Calculated properties

Within r²SCAN+U, Bi2FeSnO6 (space group P21/c) is found to have an elastic constant (C11) of 216 GPa, an elastic constant (C12) of 95.8 GPa, an elastic constant (C13) of 112 GPa, an elastic constant (C22) of 212 GPa, an elastic constant (C23) of 129 GPa and an elastic constant (C33) of 238 GPa.
LaAuAl (space group Pnma) was studied in r2SCAN, where its elastic constant (C11) equals 132 GPa, its elastic constant (C12) equals 44.2 GPa, its elastic constant (C13) equals 66.0 GPa, its elastic constant (C22) equals 122 GPa, its elastic constant (C23) equals 60.3 GPa and its elastic constant (C33) equals 62.8 GPa.
Within r2SCAN, La8Rh5Ag (space group I-4) is found to have an elastic constant (C11) of 88.0 GPa, an elastic constant (C12) of 38.7 GPa, an elastic constant (C13) of 41.7 GPa, an elastic constant (C33) of 90.7 GPa, an elastic constant (C44) of 12.6 GPa and an elastic constant (C66) of 8.8 GPa.
Within r2SCAN, Y12SnSi4S28 (space group P1) is found to have an elastic constant (C11) of 114 GPa, an elastic constant (C12) of 53.9 GPa, an elastic constant (C13) of 43.8 GPa, an elastic constant (C22) of 86.9 GPa, an elastic constant (C23) of 54.8 GPa and an elastic constant (C33) of 114 GPa.
ScHfAu4 (space group C2/m) was studied in r2SCAN, where its elastic constant (C46) equals -11.9 GPa.
Within r2SCAN, NaLaTiO4 (space group P4/nmm) is found to have an elastic constant (C11) of 217 GPa, an elastic constant (C12) of 68.8 GPa, an elastic constant (C13) of 96.6 GPa, an elastic constant (C33) of 154 GPa, an elastic constant (C44) of 51.7 GPa and an elastic constant (C66) of 76.0 GPa.
C13H10N2O4 (space group P-1) was studied in r²SCAN+rVV10, where its elastic constant (C24) equals -1.9 GPa, its elastic constant (C25) equals 0.4 GPa, its elastic constant (C26) equals -0.9 GPa, its elastic constant (C34) equals 3.8 GPa, its elastic constant (C35) equals -2.4 GPa and its elastic constant (C36) equals -1.2 GPa.
Tb4Fe3B6 (space group C2/m) was studied in r2SCAN, where its elastic constant (C11) equals 283 GPa, its elastic constant (C12) equals 38.5 GPa, its elastic constant (C13) equals 38.4 GPa, its elastic constant (C22) equals 283 GPa, its elastic constant (C23) equals 24.8 GPa and its elastic constant (C33) equals 178 GPa.
Sr(NO3)2 (space group Pa-3) was studied in r2SCAN, where its elastic constant (C11) equals 48.5 GPa, its elastic constant (C12) equals 31.5 GPa and its elastic constant (C44) equals 19.5 GPa. In the lab, Sr(NO3)2 (Pa-3) shows a C11 of 42.81 GPa (298 K), a C12 of 29.46 GPa (298 K) and a C44 of 14.6 GPa (single crystal, 293 K, ultrasonic).
Mg4Ni5Sb4 (space group R3m) was studied in r2SCAN, where its elastic constant (C11) equals 170 GPa, its elastic constant (C12) equals 73.0 GPa, its elastic constant (C13) equals 57.6 GPa, its elastic constant (C33) equals 180 GPa, its elastic constant (C44) equals 48.9 GPa and its elastic constant (C14) equals 10.2 GPa.
NbVS5 (space group P21/m) was studied in r²SCAN+rVV10, where its elastic constant (C44) equals 32.3 GPa, its elastic constant (C55) equals 21.0 GPa, its elastic constant (C66) equals 28.2 GPa, its elastic constant (C15) equals -11.3 GPa, its elastic constant (C25) equals -2.2 GPa and its elastic constant (C35) equals -11.3 GPa.
Gd2Si2O7 (space group C2/m) was studied in r2SCAN, where its elastic constant (C11) equals 303 GPa, its elastic constant (C12) equals 89.9 GPa, its elastic constant (C13) equals 108 GPa, its elastic constant (C22) equals 189 GPa, its elastic constant (C23) equals 118 GPa and its elastic constant (C33) equals 188 GPa.
Within r2SCAN, NaZn13-type LaCu13 is found to have an elastic constant (C11) of 194 GPa, an elastic constant (C12) of 99.2 GPa and an elastic constant (C44) of 38.7 GPa.
Within r2SCAN, Y2NiCu (space group Amm2) is found to have an elastic constant (C11) of 109 GPa, an elastic constant (C12) of 63.9 GPa, an elastic constant (C13) of 68.8 GPa, an elastic constant (C22) of 97.3 GPa, an elastic constant (C23) of 59.0 GPa and an elastic constant (C33) of 96.1 GPa.
Within r²SCAN+rVV10, C13H15NO2 (space group P-1) is found to have an elastic constant (C45) of -0.6 GPa, an elastic constant (C46) of 3.0 GPa and an elastic constant (C56) of -0.3 GPa.
Within r2SCAN, V6Mo5Al (space group Immm) is found to have an elastic constant (C11) of 325 GPa, an elastic constant (C12) of 151 GPa, an elastic constant (C13) of 190 GPa, an elastic constant (C22) of 366 GPa, an elastic constant (C23) of 149 GPa and an elastic constant (C33) of 317 GPa.